{"formula": "tetragonal Nb₂SiC", "sg": "P4/mmm, tetragonal", "case": "(001) in-plane biaxial strain of -1%", "xc": "PBEsol", "calculated band gap [eV]": 0.0}
{"formula": "In2PSb", "sg": "P-4m2", "xc": "PBE+D3", "remark": "without LO-TO splitting", "top optical phonon [cm-1]": 275}
{"formula": "trigonal Ta₂NbCo₉", "sg": "P3̄m1, trigonal", "case": "pressure: 10 GPa", "xc": "revTPSS", "density of states within about 0.4 eV of the Fermi level [states/eV per atom]": 0.882}
{"formula": "cubic HfSiO₄", "sg": "F4̄3m, cubic", "xc": "MACE-MPA-0+D3(BJ) (machine-learned potential)", "volume [Å³/atom]": 23, "measured": "HfSiO4 (I41/amd): volume 10.73 Å³/atom (diffraction)"}
{"formula": "rhombohedral ordered Cd₀.₈Hg₀.₂Se", "sg": "R3m, rhombohedral", "xc": "Stillinger-Weber (force field)", "volume [Å³/atom]": 28}
{"formula": "bcc Rb", "xc": "LDA", "density of states within about 0.2 eV of the Fermi level [states/eV per atom]": 0.807, "mean Fermi velocity [10⁵ m/s]": 7.385, "shear modulus (Hill average) [GPa]": 2.29, "Young's modulus (Hill average) [GPa]": 6.19, "elastic constant C11 [GPa]": 8.69, "elastic constant C12 [GPa]": 6.27, "measured": "shear modulus 0.912 GPa (bcc (A2)), Young's modulus 2.35 GPa (bcc), C11 2.96 GPa (cubic, single crystal, 170 K), C12 2.44 GPa (bcc)"}
{"formula": "trigonal Li₂PbMgAsPO₈", "sg": "P3, trigonal", "xc": "HSE06", "calculated band gap [eV]": 6.0}
{"formula": "trigonal ordered Ge₀.₃₇₅Si₀.₆₂₅", "sg": "P3m1, trigonal", "case": "(0001) in-plane biaxial strain of -2%", "xc": "HSE06", "calculated band gap [eV]": 0.7}
{"formula": "cubic MgBNi₃", "sg": "Pm3̄m, cubic", "xc": "revTPSS", "energy of formation [eV/atom]": -0.2}
{"formula": "BaGe", "sg": "Cmcm", "xc": "LDA", "bulk modulus [GPa]": 36}
{"formula": "SiSn", "sg": "P63mc", "xc": "PBE", "remark": "doubtful: it includes the strain energy of another functional's geometry", "energy of formation [eV/atom]": 0.2}
{"formula": "W₂MoS₃Se₃", "case": "sheet, uniaxial ΔL/L_0 = +1.2% along the in-plane direction orthogonal to a shortest lattice vector", "xc": "HSE06@PBE", "remark": "doubtful", "electron affinity [eV]": 3.2}
{"formula": "tetragonal Ag₂CuAl", "sg": "P4/mmm, tetragonal", "case": "pressure: 16 GPa", "xc": "PBEsol", "lattice constant a [Å]": 3.867, "lattice constant c [Å]": 3.601, "density [g/cm³]": 9.444, "mean distance to the nearest neighbour [Å]": 2.642, "shortest distance from Al to its first shell of neighbours [Å]": 2.642, "longest distance from Al to its first shell of neighbours [Å]": 2.734}
{"formula": "face-centered cubic Au", "xc": "r2SCAN", "elastic constant C44 [GPa]": 26.72, "Poisson's ratio (Hill average)": 0.442, "longitudinal speed of sound in a polycrystal [km/s]": 3.119, "transverse speed of sound in a polycrystal [km/s]": 1.006, "elastic Debye temperature [K]": 131.2, "measured": "C44 42 GPa (fcc), Poisson's ratio 0.42 (fcc, as drawn), longitudinal speed of sound 3240 m/s (293 K, hard drawn), transverse speed of sound 1200 m/s (293 K, hard drawn), Debye temperature 178 K (fcc, 298 K, calorimetric)"}
{"formula": "trigonal Cu₂ZrBi₂", "sg": "P3̄m1, trigonal", "xc": "PET-OMAD-S (machine-learned potential)", "energy of formation [eV/atom]": -0.1}
{"formula": "hexagonal WSi₂", "case": "+2% biaxial strain parallel to (112̄0), zero out-of-plane strain", "xc": "PET-MAD-S 1.6 (machine-learned potential)", "remark": "without LO-TO splitting", "top optical phonon [cm-1]": 406, "measured": "WSi2 (I4/mmm): highest zone-centre phonon 450 cm⁻¹ (film, Raman scattering)"}
{"formula": "Cd4SSe3", "sg": "Cm", "case": "+3% uniaxial strain along [010], other dimensions held", "xc": "MACE-MPA-0 (machine-learned potential)", "energy relative to the unstrained cell [meV/atom]": 4.754, "uniaxial stress, positive in tension [GPa]": 1.712}
{"formula": "orthorhombic ordered Hf₀.₄Ti₀.₆N", "sg": "Immm, orthorhombic", "case": "+1.6% biaxial strain parallel to (001), zero out-of-plane strain", "xc": "PBEsol", "density of states within about 0.2 eV of the Fermi level [states/eV per atom]": 0.392, "energy relative to the unstrained cell [meV/atom]": 10.55, "mean in-plane stress, positive in tension [GPa]": 10.07}
{"formula": "trigonal ordered Si₀.₅Ge₀.₅", "sg": "P3m1, trigonal", "case": "(0001) in-plane biaxial strain of +3%", "xc": "WC", "calculated band gap [eV]": 0.0, "measured": "Si0.5Ge0.5 (alloy, amorphous): optical gap 1.45 eV (film, hydrogenated a-Si,Ge:H, about 50 at.% Ge, glow discharge, Tauc plot)"}
{"formula": "monoclinic ZrTi₂FeNi₂", "sg": "P2₁/m, monoclinic", "xc": "PBEsol", "density of states within about 0.4 eV of the Fermi level [states/eV per atom]": 0.762}
{"formula": "AgCuAu2Sn2", "sg": "Immm", "case": "+1.5% uniaxial strain along [001]", "xc": "PBE", "lattice constant a [Å]": 4.005, "lattice constant b [Å]": 4.270, "lattice constant c [Å]": 13.99, "density [g/cm³]": 11.15, "mean distance to the nearest neighbour [Å]": 2.788, "shortest distance from Sn to its first shell of neighbours [Å]": 2.803}
{"formula": "TiSSe", "case": "sheet", "xc": "PBEsol", "mean distance to the nearest neighbour [Å]": 2.458, "height between the outermost atoms [Å]": 3.107, "lattice constant a [Å]": 3.360, "mean distance from the Ti site to its 6 nearest neighbours [Å]": 2.488}
{"formula": "CaAl2HfO6", "sg": "I-42m", "xc": "mBJ", "hole mass (harmonic mean over directions) [m_e]": 1.188}
{"formula": "MoTeSe", "case": "sheet", "xc": "HSE06", "calculated smallest direct gap [eV]": 1.656}